First-principles data

CeLaCu4 (F-43m) | DFT (PBEsol) | density 8.698 g/cm³ | mean distance to the nearest neighbour 2.766 Å | lattice constant a 7.412 Å | mean distance from the Cu site to its 6 nearest neighbours 2.620 Å
cubic O2Ti (Fd-3m) | r2SCANh | calculated band gap 4.7 eV; vs lab value: O2Ti (phase not stated): band gap 3.0 eV (bulk)
tetragonal O6Sn2TiZr (P4/mmm), under an applied pressure of 12 GPa | DFT (PBEsol) | volume 12 Å³/atom
Hf3Zr3Al6C10 (P3m1), +4.5% biaxial strain in the (11-20) plane | DFT (LDA) | density of states within about 0.4 eV of the Fermi level 0.101 states/eV per atom
Co2Cu (P-3m1), +1.5% biaxial strain in the (0001) plane | DFT (PBEsol) | net magnetic moment 1.1 μB/atom
orthorhombic N5V4Zr (Immm) | DFT (r2SCAN) | volume 9 Å³/atom
rhombohedral As3PZn6 (R-3m) | PBE+D3(BJ) | calculated band gap 0.0 eV
rhombohedral AlCuO2 (R3m) | DFT (PBE) | volume 11 Å³/atom; vs lab value: AlCuO2 (R-3m): volume 10.04 Å³/atom (diffraction)
hexagonal CdTe | DFT (LDA) | calculated band gap 0.7 eV; vs lab value: CdTe (P63mc): band gap 1.47 eV (film, UV-Vis absorption)
rhombohedral N2SnZn (R3m) | DFT (PBEsol) | lattice constant a 3.383 Å | lattice constant c 16.38 Å | density 6.509 g/cm³ | mean distance to the nearest neighbour 2.039 Å | shortest distance from Zn to its first shell of neighbours 2.025 Å | longest distance from Zn to its first shell of neighbours 2.091 Å
Cd2HgSTe2 (Imm2) | DFT (r2SCAN) | lattice constant a 4.509 Å | lattice constant b 4.511 Å | lattice constant c 18.83 Å | density 6.179 g/cm³ | mean distance to the nearest neighbour 2.712 Å | shortest distance from Te to its first shell of neighbours 2.814 Å
tetragonal FeMnNi6 (P4/mmm) | MEAM (force field) | shear modulus (Hill average) 81.32 GPa | Young's modulus (Hill average) 212.3 GPa | elastic constant C11 256.1 GPa | elastic constant C12 143.9 GPa | elastic constant C13 142.6 GPa | elastic constant C33 262.9 GPa
tetragonal CoCuTi2 (P4/mmm), (100)-plane biaxial strain: +1%, cell clamped out of plane | DFT (LDA) | density of states within about 0.2 eV of the Fermi level 1.325 states/eV per atom | mean Fermi velocity 2.394 10⁵ m/s
ZrTa3Si4 (Pmmm) | PET-OMat-S (machine-learned potential) | lowest optical phonon at the zone centre (negative if imaginary) -95.01 cm⁻¹
monoclinic Co2NiPtSi4 (Pm), under biaxial strain of +2% in the (010) plane | vdW-DF-C09 | volume 13 Å³/atom
Ga2SeS (R3m) | PBE+D3(BJ) | elastic constant C33 35.52 GPa | elastic constant C44 11.75 GPa
orthorhombic InLu2N3 (Immm) | SCAN (remark: doubtful) | hole mass (harmonic mean over directions) 0.576 m_e
monoclinic Pb7SeTe6 (C2/m) | DFT (PBE) (remark: doubtful) | hole mass (harmonic mean over directions) 0.091 m_e
orthorhombic As2K2Ni (Cmcm) | DFT (PBE) (remark: doubtful: it includes the strain energy of another functional's geometry) | formation energy -0.4 eV/atom
hexagonal As3Ca5H (P63/mcm), under biaxial strain of -2% in the (0001) plane | DFT (PBE) | hole mass (harmonic mean over directions) 0.178 m_e | energy relative to the unstrained cell 8.262 meV/atom | mean in-plane stress, positive in tension -2.878 GPa
monoclinic AlN6Sc4Y (Cm) | rSCAN | calculated smallest direct gap 0.818 eV
TiMoRu3Ir3 (P4mm) | rSCAN | density of states within about 0.2 eV of the Fermi level 0.793 states/eV per atom
orthorhombic Mg4SSeTe2 (Amm2) | DFT (r2SCAN) (remark: doubtful: it includes the strain energy of another functional's geometry) | formation energy -1.3 eV/atom
BaCo2CN (Fmmm), -3% biaxial strain in the (001) plane | DFT (LDA) | density of states within about 0.2 eV of the Fermi level 0.542 states/eV per atom
tetragonal O6PbSrTi2 (P4/mmm) | optB88-vdW | calculated band gap 1.9 eV; vs lab value: Pb0.5Sr0.5TiO3 (alloy): optical gap 3.55 eV (film)
cubic RuSi2 (Fm-3m) | optB88-vdW | density of states within about 0.2 eV of the Fermi level 0.793 states/eV per atom | mean Fermi velocity 5.151 10⁵ m/s
Ag3Cu5O4 (Cm), +3% biaxial strain in the (001) plane, other dimensions held | CHGNet 0.3.0+D3(BJ) (machine-learned potential) | energy relative to the unstrained cell 14.95 meV/atom | mean in-plane stress, positive in tension 4.921 GPa
Ag2NiSn (Pm) | DFT (PBE) | density of states within about 0.2 eV of the Fermi level 0.500 states/eV per atom
cubic BiI (Fm-3m) | PBE+D3(BJ) | density 7.624 g/cm³ | mean distance to the nearest neighbour 3.320 Å | lattice constant a 6.639 Å | shortest distance from Bi to another atom 3.320 Å
2H graphite (C) | HSE03 | calculated band gap 0.0 eV; vs lab value: band gap 0.0 eV (graphite, 0 K)
LaIr3 (R-3m), +2% uniaxial strain along [1-100] | MACE-MPA-0 (machine-learned potential) (remark: doubtful: the cells may differ in a second way, such as a distortion that only some of them made, so their differences needn't come from the stated change) | energy relative to the unstrained cell -0.544 meV/atom | uniaxial stress, positive in tension 2.182 GPa
orthorhombic InLaO3 | DFT (r2SCAN) | calculated band gap 3.3 eV